DFT results

| Crystal | Symmetry | Case | Functional | Remark | net magnetic moment μ [μB per atom] | measured |
|---|---|---|---|---|---|---|
| CoMnPt2 | P3m1 | - | DFT (PBE) | not the ground state | 1.5 | - |
| Fe5Co4Ni | R-3m | +2.25% biaxial strain in the (0001) plane, other dimensions held | DFT (PBEsol) | - | 2.1 | unstrained Fe5Co4Ni (alloy, Im-3m): saturation moment per atom 2.126 μB (300 K, VSM saturation at room temperature) |